First-principles data

CuSrSF (Cmme)
functional: PBE
cell volume per atom: 18.7 Å³ per atom
measured: CuSrSF (P4/nmm): volume 16.94 Å³/atom (diffraction)